Simulation summary

When D019 Fe3Sn (uniaxially strained by -0.5% along [1-100]) is calculated with GGA-PBEsol (remark: without LO-TO splitting), the highest zone-center phonon is 275 cm-1.
We ran r²SCAN on V5Pd in Cmmm (-2.25% uniaxial strain along [001]) and found that its density of states within about 0.2 eV of the Fermi level is 0.836 states/eV per atom, its energy relative to the unstrained cell is 4.481 meV/atom and its uniaxial stress, positive in tension is -5.066 GPa.
We ran mBEEF on FrTl2NbS4 in I-42m and found that its formation energy is -0.97 eV/atom.
When Cs2Cd2BrCl5 in Cm, monoclinic is calculated with GGA-PBEsol, the formation energy is -1.50 eV/atom.
When Mg2HgZn2S5 in I-4m2 (at 1.5 GPa) is calculated with HSEsol, the computed band gap is 2.52 eV.
When Ni2CuAl in Pmmm, orthorhombic is calculated with r²SCAN+rVV10, the density of states within about 0.2 eV of the Fermi level is 0.339 states/eV per atom, the mean Fermi velocity is 5.589 10⁵ m/s, the Drude plasma energy (mean over directions) is 5.456 eV, the resistivity times mean free path, ρλ (mean over directions) is 10.85 10⁻¹⁶ Ω m² and the energy relative to the P4/mmm structure is 38.09 meV/atom.
When MgPb2Zn2S5 in R3m, rhombohedral is calculated with GW (G0W0 from PBEsol), the computed band gap is 0.85 eV.
When B3 AlSb (uniaxially strained by +2% along [110]) is calculated with r²SCAN, the volume is 29.8 Å³/atom. As measured, unstrained AlSb (F-43m) has a volume of 28.86 Å³/atom (diffraction).
We ran WC on MgZnSe2 in Pmn2_1, orthorhombic and found that its energy of mixing from MgSe and ZnSe in the P42/mnm structure is 12.73 meV/atom.
When Sr2BiNbO6 in R-3, rhombohedral is calculated with DFT-LDA (remark: doubtful: it includes the strain energy of another functional's geometry), the formation energy is -2.79 eV/atom.
When Hg8S6TeSe in Pm, monoclinic is calculated with GGA-PBEsol, the formation energy is -0.18 eV/atom.
When Sr2P2O7 in C2/m, monoclinic ([001]–[010] shear strain: +3.38%) is calculated with DSH, the computed band gap is 9.27 eV.
When Ca3YLu2Ir6 in Cmmm, orthorhombic is calculated with r²SCAN, the density is 12.31 g/cm³, the mean distance to the nearest neighbour is 2.880 Å, the lattice constant a is 4.776 Å, the lattice constant b is 14.34 Å, the lattice constant c is 6.747 Å and the mean distance from the Ir site to its 14 nearest neighbours is 3.119 Å.
When MgScV2N in P4/mmm, tetragonal is calculated with PBEsol+DMFT, the largest lasting moment of a d shell in the paramagnet is 0.570 μB, the largest instantaneous moment of a d shell is 2.022 μB and the mass enhancement of the quasiparticles is 1.552.
We ran r²SCAN on ScAlTe3 in P2_1/m, monoclinic and found that its density is 4.531 g/cm³, its mean distance to the nearest neighbour is 2.704 Å, its lattice constant a is 7.680 Å, its lattice constant b is 4.114 Å, its lattice constant c is 10.55 Å and its β of the conventional cell is 90.03 °.
When PdLiIn2 in Fm-3m, cubic is calculated with HISS+SOC, the computed band gap is 0.00 eV.